Computed values

hybrid DFT (HSE06) gives Cu_W in hexagonal Rh3 W1 (P6₃/mmc, #194) (1 in every 6 substituted) a density of states within about 0.4 eV of the Fermi level of 0.575 states/eV per atom.
DFT (r2SCAN) gives orthorhombic Cu2 Ge1 Mn1 S4 (Fmm2, #42) a largest spin moment on one atom of 4.157 μB. In experiments on Cu2 Ge1 Mn1 S4 (Pmn21), the ordered moment is 4.3 μB (for Mn, neutron diffraction).
SevenNet-l3i5 (machine-learned potential) predicts that the (100) surface of Ni6GeTe2 (I4mm) (3.7 Å film) has a surface energy of 1.01 J/m2.
hybrid DFT (HSE06) gives a neutral Ge-on-Sn antisite (next to 1 Ge and 3 Sn) in Sn3GeSi2 (Cm) (36-atom cell, from the pure elements) (remark: doubtful: it includes the strain energy of another functional's geometry) a formation energy of -0.01 eV.
hybrid DFT (HSE06) gives neutral Y_Ag in rhombohedral Ag3 Se8 Sn1 Y3 (R-3m, #166) (supercell of 30 atoms) a calculated widest gap near the Fermi level of 0.618 eV and a calculated gap between filled and empty levels of 0.000 eV.
DFT (r2SCAN) gives neutral Oᵢ in tetragonal Ge2 Mo5 V1 (P-4m2, #115) (32-atom supercell, referenced to the pure elements) a formation energy of 0.83 eV.
hybrid DFT (HSE06) gives a neutral F vacancy (site 1 of 9) in Li3VF6 (C2/c) (60-atom cell) a calculated gap between filled and empty levels of 0.058 eV, a net spin moment of the cell of 13 μB and a largest spin moment on one atom of 2.239 μB.
hybrid DFT (HSE06) predicts that Ir_Ge in tetragonal GeS₂ (germanium disulfide) (I-42d, #122) (10% Ir substitution) has a calculated gap between filled and empty levels of 0.672 eV, a net spin moment of the cell of 1 μB and a largest spin moment on one atom of 0.473 μB.
DFT (r2SCAN) gives monoclinic ordered Sc₀.₂₅In₀.₅Ga₀.₂₅N (C2/m, #12) a shortest distance between two atoms of 2.175 Å.
DFT (r2SCAN) predicts that Ru_Si in tetragonal Ba₃SiO₅ (tribarium silicate) (I4/mcm, #140) (1 in every 4 substituted) (remark: doubtful: differences from other cells or methods may come from unequal k-meshes, smearings or other settings) has a largest spin moment on one atom of 1.010 μB.
hybrid DFT (HSE06) predicts that a (010)-oriented surface of orthorhombic C2 N1 Ti3 (Immm, #71) (4.3 Å thick film) (remark: doubtful: it includes the strain energy of another functional's geometry) has a surface energy of 1.85 J/m2.
hybrid DFT (HSE06) gives Si_Ge (site 1 of 2) in monoclinic ordered Zr₀.₅Ti₀.₅GeO₄ (P2, #3) (1 in every 4 substituted) a calculated widest gap near the Fermi level of 4.403 eV and a calculated gap between filled and empty levels of 4.403 eV.
DFT (r2SCAN) gives Ge_In (site 2 of 2) in tetragonal Au1 In3 Pd12 (P4/mmm, #123) (1 in every 6 substituted) a substitution energy of 0.64 eV.
PBEsol+DMFT gives neutral Hᵢ in monoclinic Li2 Mn1 O6 Te1 (C2, #5) (supercell of 30 atoms) a largest lasting moment of a d shell in the paramagnet of 3.882 μB and a largest instantaneous moment of a d shell of 3.974 μB.
PET-OMat-S (machine-learned potential) predicts that Cu substituting for Zn in RuZn6 (Fm-3m) (1 in 24) has a substitution energy of -0.06 eV.
MACE-MPA-0+D3(BJ) (machine-learned potential) gives monoclinic Li2 S4 Sb1 Sc1 (P2/m, #10) a bulk modulus of 59 GPa.
DFT-LDA gives the (001) surface of Rb2Te5 (C2/m) (15.3 Å film) an electron affinity of 3.18 eV.
DFT (PBEsol) predicts that Mo_Ti in tetragonal Mn2 Pt1 Ti1 (P4/mmm, #123) (1 in every 8 substituted) has a density of states within about 0.4 eV of the Fermi level of 1.152 states/eV per atom, a net spin moment of the cell of 0.036 μB and a largest spin moment on one atom of 2.325 μB.
DFT (r2SCAN) predicts that a (100)-oriented surface of orthorhombic Al1 Au1 La1 (Imm2, #44) (9.2 Å thick film) has a work function of 3.44 eV.
DFT (PBEsol) predicts that a (11-20)-oriented surface of rhombohedral As1 Hg1 P1 (R3m, #160) (10.2 Å thick film) has a mean distance to the nearest neighbour of 2.502 Å, a distance between the film's outermost nuclei of 8.733 Å and a shortest distance between two atoms of 2.242 Å.
DFT (PBEsol) predicts that O substituting for C (site 2 of 3) in Ti6C5F (C2/m) (1 in 20) has a density of states within about 0.4 eV of the Fermi level of 0.333 states/eV per atom.
r2SCAN0 predicts that In6GaAs5Sb2 (Cm) has a calculated widest gap near the Fermi level of 0.401 eV and a calculated gap between filled and empty levels of 0.401 eV.
DFT (r2SCAN) predicts that Ga substituting for Si in Be2SnSiP4 (I-4) (1 in 5) has a substitution energy of 0.57 eV.
SevenNet-l3i5 (machine-learned potential) predicts that a (11-20)-oriented surface of hexagonal Cs1 Se4 Tl1 Y2 (P-6m2, #187) (4.1 Å thick film) has a surface energy of 0.32 J/m2.
DFT (r2SCAN) gives a (001)-oriented surface of orthorhombic Ba1 Ca1 Pb1 (Pnma, #62) (9.6 Å thick film) a calculated smallest direct gap of 0.291 eV.
GAM gives orthorhombic Ag3 Fe5 Ni1 Pt1 (Pmm2, #25) a net magnetic moment of 1.60 μB/atom.
hybrid DFT (HSE06) predicts that the (001) surface of CrSbS3 (Pnma) (18.8 Å film) has a net magnetic moment of 0.60 μB/atom.
hybrid DFT (HSE06) gives N_O in rhombohedral Ca4 O6 Pd1 (R-3c, #167) (1 in every 24 substituted) a calculated widest gap near the Fermi level of 2.523 eV, a calculated gap between filled and empty levels of 2.523 eV, a net spin moment of the cell of 1 μB and a largest spin moment on one atom of 0.698 μB.
DFT (r2SCAN) gives orthorhombic Br1 N1 Zn2 (Pna2₁, #33) a calculated smallest direct gap of 2.542 eV. In the lab, Br1 N1 Zn2 (Pna21) shows a band gap of 3.28 eV.
r2SCAN+D3(BJ) predicts that neutral Vac_S (site 2 of 4) in trigonal Hf3 Nb1 S8 (P-3m1, #164) (36-atom supercell, referenced to the pure elements) has a formation energy of 2.03 eV.
hybrid DFT (HSE06) predicts that tetragonal Ag2 Cl3 Cs3 I2 (I4/mmm, #139) has a calculated band gap of 2.25 eV.
DFT (PBEsol) predicts that a (110) film of Ca1 Mg1 Y1 Zn1 (roughly 10 angstroms thick) has a lattice constant a of 5.068 Å, a lattice constant b of 7.936 Å, a mean distance to the nearest neighbour of 3.024 Å and a height between the outermost atoms of 8.002 Å.